Calculated properties

tetragonal lithium oxide LiO (space group P42/mmc) | DFT-LDA | average volume per atom 10.0 Å³ per atom [observed: LiO (P63/mmc): volume = 8.37 Å³/atom (diffraction)]
MnSO4 (space group Cmcm) | DFT (PBEsol) | calculated band gap 1.22 eV
WSeTe (space group P63mc), -1.5% biaxial strain in the (0001) plane | DFT-LDA | calculated min. direct gap 1.291 eV
tetragonal strontium aluminum hafnium oxide SrAl2HfO6 (space group P4/mmm) | r2SCAN meta-GGA | electron band mass 0.59 mₑ